First-principles data

Compound; Symmetry; Case; Method; Remark; Result; measured
Cd₃MgSe₂S₂; R3m, no. 160; superlattice, 2/2 stacking; hybrid DFT (HSE06); -; "theoretical density 4.567 g/cc; average nearest-neighbor distance 2.549 Å; lattice constant a 4.220 Å; unit-cell edge length c 41.27 Å; average distance from S to its 4 nearest neighbors 2.551 Å; average distance from Se to its 4 nearest neighbors 2.615 Å"; -
TiCoRhSi; Cmmm, no. 65; superlattice, 2/2 stacking; DFT (PBEsol); -; atomic volume 12.4 Å³/atom; -
KGdS₂; R3̄m, no. 166; -; DFT (r2SCAN); -; "directional harmonic mean hole mass ⟨1/m_h*⟩⁻¹ 0.529 mₑ; maximum local spin moment 6.766 μ_B"; -
Sc4Ir2CoNi; R-3m; 1 + 1 superlattice; hybrid DFT (HSE06); -; atomic volume 16.0 Å³/atom; -
B2 VRu; -; -; DFT (PBEsol); -; formation energy per atom -0.22 eV/atom; -
MgCu₂SnSe₄; P4̄2m, no. 111; -; rSCAN; -; DOS within ~0.4 eV of E_F 0.223 states/eV per atom; -
MnIr2Co; P4/mmm; -; DFT (LDA); -; magnetization M 0.46 Bohr magnetons per atom; -
V₂RuPt; Pmmm, no. 47; superlattice, 2/2 stacking; SCAN+rVV10; -; DOS within ~0.4 eV of E_F 1.026 states/eV per atom; -
Pd₄NiCu₃; P4/mmm, no. 123; -; hybrid DFT (HSE06); -; magnetization M 0.21 Bohr magnetons per atom; -
La2AlFeO6; Fm-3m; 1 + 1 superlattice; WC; doubtful: the result may owe much to the strain of another method's geometry; magnetization M 0.47 Bohr magnetons per atom; -
MnFeCo₂Si₂; P2₁/c, no. 14; superlattice, 2/2 stacking; hybrid DFT (HSE06); doubtful: the cell isn't fully relaxed; magnetization M 1.34 Bohr magnetons per atom; -
SnPbO2; Pm; 1 + 1 superlattice; DD-r2SCANH; -; theoretical E_g 2.56 eV; -
Hg₃S₂Se; Cc, no. 9; -; PET-MAD-S 1.6 (machine-learned potential); -; "polycrystalline shear modulus in the Voigt-Reuss-Hill approximation 12.85 GPa; Young's modulus E in the Hill approximation 35.57 GPa; Poisson's ratio (Voigt–Reuss–Hill average) 0.384; polycrystalline longitudinal elastic wave velocity v_l 3.010 km s⁻¹; v_t (polycrystal) 1.304 km s⁻¹; elastic-constant Debye temperature T_D 145.7 K"; -
L12 VIr₃; -; -; DFT (r2SCAN); -; formation energy per atom -0.53 eV/atom; -
RuPtCoNi2Al3; R3m; 1 + 1 superlattice; DFT (LDA); -; "DOS within ~0.4 eV of E_F 0.810 states/eV per atom; spin polarization near the Fermi level -30.97 %; maximum local spin moment 1.327 μ_B"; -
NiCo3Al2; P4/mmm; -; DFT (r2SCAN); doubtful: it includes the strain energy of another functional's geometry; formation energy per atom -0.29 eV/atom; -
wurtzite-derived Zn2SbN3; Cmc21; -; DFT (r2SCAN); -; theoretical E_g 0.64 eV; Zn2SbN3 (alloy, P63mc): band gap = 1.55 eV (film, 4.25 K, near-band-edge photoluminescence)
Ti₂Ta₂Ru₂Co₃Ni₃; R3m, no. 160; superlattice, 1/1 stacking; hybrid DFT (HSE06); -; formation energy per atom 0.00 eV/atom; -
CrIr; Pmma; -; RPA@r2SCAN; doubtful: it includes the strain energy of another functional's geometry; formation energy per atom -0.28 eV/atom; -
Fe6AlGa; Pmmm; 3 + 3 superlattice; DFT (PBEsol); -; magnetization M 1.45 Bohr magnetons per atom; -
Ti₄IrCu; P4/mmm, no. 123; -; DFT (PBEsol); -; DOS within ~0.4 eV of E_F 0.703 states/eV per atom; -
Zr₄SiGe; P4/mbm, no. 127; superlattice, 2/2 stacking; DFT (PBEsol); -; formation energy per atom -0.83 eV/atom; -
TaNbCSe2; -; sheet, two layers, turned 180°, Se over C; DFT (LDA); doubtful; work function Φ 5.28 eV; -
Mg₄Ag₆InHg; P2/m, no. 10; superlattice, 1/1 stacking; MACE-MPA-0 (machine-learned potential); -; formation energy per atom -0.17 eV/atom; -
ZrNbC; P3̄m1, no. 164; superlattice, 2/2 stacking; SCAN+rVV10; -; formation energy per atom -0.63 eV/atom; -
TaNbCr₃Co; P2/m, no. 10; superlattice, 1/1 stacking; SOGGA; -; magnetization M 0.14 Bohr magnetons per atom; -
VWO₄; P2₁/m, no. 11; superlattice, 4/4 stacking; DFT (r2SCAN); doubtful: the cells may differ in a second way, such as a distortion that only some of them made, so their differences needn't come from the stated change; average distance from W to its 6 nearest neighbors 2.022 Å; -
Lu₂NAs; R3̄m, no. 166; -; hybrid DFT (HSE06); -; DOS within ~0.4 eV of E_F 0.111 states/eV per atom; -
Cd₃Hg₃S₄Se₂; P1, no. 1; superlattice, 1/1 stacking; DFT (r2SCAN); -; "directional harmonic mean hole mass ⟨1/m_h*⟩⁻¹ 0.117 mₑ; median optical transition energy 3.969 eV"; -
MnSeTe; -; two-dimensional crystal, 2L, θ = 180°, Se atop Se; HSE03; -; magnetization M 1.02 Bohr magnetons per atom; -
2H-zinc monosulfide; -; -; hybrid DFT (HSE06); -; "directional harmonic mean hole mass ⟨1/m_h*⟩⁻¹ 0.441 mₑ; polycrystalline shear modulus in the Voigt-Reuss-Hill approximation 34.07 GPa; Young's modulus E in the Hill approximation 88.74 GPa; stiffness matrix element C11 122.7 GPa; stiffness matrix element C12 55.96 GPa; stiffness matrix element C13 43.12 GPa"; hole mass = 1.4 m_e (along c, top), shear modulus = 33.3 GPa (single crystal), Young's modulus = 87.3 GPa (single crystal), C11 = 124 GPa (single crystal, ultrasonic), C12 = 59 GPa (single crystal, ultrasonic), C13 = 50.9 GPa
CaIrO3-type magnesium metagermanate; -; -; MACE-MPA-0+D3(BJ) (machine-learned potential); -; atomic volume 9.2 Å³/atom; MgGeO3 (C2/c): volume = 10.88 Å³/atom (293 K, diffraction)